At the LDA level, Cr [Im-3m] shows a volume of 10.9 Å³ per atom. Experimentally, it has a volume of 11.99 Å³/atom (diffraction).